Simulation summary

## wurtzite MgTe (P63mc, #186)
BLYP results
atomic volume: 36.2 A^3/atom
experimental value: volume 32.42 Å³/atom (diffraction)